According to SevenNet-0 (machine-learned potential), a neutral C vacancy (site 2 of 2) in Ti4C3N [R-3m] (32-atom cell, from the pure elements) has a formation enthalpy of 0.70 eV.
According to MACE-MPA-0 (machine-learned potential), a neutral vacancy on the Ni sublattice (next to 1 Hf, 4 Sn and 3 Zr) in HfZrNi2Sn2 [#160] (relative to the pure elements, supercell of 24 atoms) has a formation enthalpy of 1.87 eV.
At the DFT (r2SCAN) level, a neutral O vacancy (site 5 of 5) in Ba2Pd7Hg3O14 [C2/m] (26-atom cell) shows a DOS within ~0.4 eV of E_F of 0.223 states/eV per atom.
At the MACE-MPA-0 (machine-learned potential) level, Sr2TiHfO6 [#87] shows an E_f of -3.41 eV atom⁻¹.
At the PET-OMAD-S (machine-learned potential) level, the neutral H interstitial in A15 Ti3Au (in the gold-rich limit, using a cell of 32 atoms) shows a formation enthalpy of -0.51 eV.
At the DFT-LDA level, a (010) slab of Ge2SiN4 [#11] (4.5 Å thick layer) shows a computed min. direct gap of 0.593 eV.
At the PW91 level, a (010) slab of CoNiGeSi [#31] (10.6 Å thick layer) shows a DOS within ~0.2 eV of E_F of 0.756 states/eV per atom.
At the DFT (PBE) level, a (010) slab of Si3GeC2 [#9] (10.1 Å thick layer) (remark: doubtful: it includes the strain energy of another functional's geometry) shows a surface formation energy of 1.28 J m⁻².
According to DFT (PBE), CdZnSSe [#156] has a computed largest spacing between adjacent energy levels near the Fermi level of 0.694 eV and a computed occupied-unoccupied gap of 0.694 eV. Measurements on Cd0.5Zn0.5S0.5Se0.5 (wurtzite, P63mc) find a band gap of 2.45 eV (film, 300 K, optical transmission).
According to PBEsol+D3, Ga at the Zn position (site 1 of 2) in 4H-ZnS [#186] (1-in-16 replacement) (remark: doubtful: the moment doesn't fit the electron count, so bands are partly filled on this k-mesh) has a total spin magnetic moment of the cell of 0.666 μB and a highest spin magnetic moment among all atomic sites of 0.195 μB.
At the DFT (PBE) level, the (100) surface of Ni3Fe [I4/mmm] (3.5 Å film) shows a total magnetic moment per atom of 1.28 μB per atom.
At the PBE+D3(BJ) level, a two-dimensional (2D) nanosheet of Fe4SeTe3 [#38] (layer number N = 1) shows an average nearest-neighbor distance of 2.471 angstrom, a distance between the outermost atomic planes of 3.720 angstrom, a unit-cell parameter a of 3.543 angstrom and a lattice parameter b of 7.083 angstrom.
According to rev-vdW-DF2, brucite MgH2O2 [#164] has an E_f of -1.86 eV atom⁻¹. Experiment gives MgH2O2 (P-3m1) a formation enthalpy of -924.5 kJ/mol (brucite, 298 K, calorimetry).
According to DFT (PBE), a (11-20) slab of SnSiGe2 [#160] (film thickness: 8.3 Å, termination: H) has an electron affinity χ of 3.63 eV.
At the DFT (PBE) level, a neutral Sc vacancy in GaSc3N4 [P-43m] (32-atom cell, from the pure elements) (remark: doubtful: it includes the strain energy of another functional's geometry) shows a formation enthalpy of 9.16 eV.
According to DFT (PBE), the (0001) surface of alpha-quartz SiO2 [P3221] (9.1 Å film) has an electron affinity χ of 4.51 eV. Experiment gives SiO2 (amorphous) an electron affinity of 0.9 eV (300 K, approximate).
According to DFT-LDA, Ge5SiN8 [I-4] has an elastic stiffness c13 of 175.7 GPa, an elastic stiffness c33 of 304.9 GPa, an elastic stiffness c44 of 165.4 GPa, a ν_H of 0.281 and a Vickers hardness H_V from an empirical formula of 16.76 GPa.
According to DFT (r2SCAN), a (001) slab of tetragonal scheelite BiVO4 (11.6 Å thick layer) (remark: doubtful) has a shortest interatomic contact of 1.664 angstrom.
At the DFT (r2SCAN) level, a (001) slab of rock-salt PbSe (9.3 Å thick layer) shows an electron affinity χ of 3.56 eV. Experimentally, PbSe (Fm-3m) has an electron affinity of 4.2 eV.
At the PET-OMAD-S (machine-learned potential) level, SnSi4GeC6 [#8] shows a volume of 11.5 Å³ per atom.
According to HSE06@PBE, a (11-20) slab of MgO2 [#166] (4.8 Å thick layer) has a computed min. direct gap of 3.724 eV. Measurements on MgO2 (Pa-3) find an optical gap of 4.41 eV (nanostructure, UV-Vis absorption).
According to DFT (PBE), a neutral Ti vacancy (site 1 of 2) in HfTiN2 [P2/m] (24-atom cell) has a DOS within ~0.4 eV of E_F of 0.335 states/eV per atom.
At the PBE+D3(BJ) level, a two-dimensional (2D) nanosheet of ZrVSe2Te2 [#6] (layer number N = 1) shows a DOS within ~0.2 eV of E_F of 0.530 states/eV per atom, a DOS spin polarization near E_F of 64.02 % and a highest spin magnetic moment among all atomic sites of 1.400 μB.
At the DFT (PBE) level, Zn2Hg2S2TeSe [#6] shows a theoretical density of 6.242 g/cm3, an average nearest-neighbor distance of 2.469 angstrom, an average distance from Se to its 4 nearest neighbors of 2.566 angstrom and an average distance from Te to its 4 nearest neighbors of 2.701 angstrom.